Mn5C2 (C2/c): theory against experiment

Volume: calculated: DFT-PBEsol 8.689 Å³/atom; MACE-MPA-0 (machine-learned potential) 9.009 Å³/atom; r²SCAN+rVV10 10.2 Å³/atom; PET-OMat-S (machine-learned potential) 9.079 Å³/atom; DFT-r2SCAN 10.34 Å³/atom | lab: 9.66 Å³/atom (298 K, diffraction)
Density: calculated: DFT-PBEsol 8.073 g/cm³; r²SCAN+rVV10 6.94 g/cm³; DFT-r2SCAN 6.85 g/cm³ | lab: 7.36 g/cm³ (X-ray)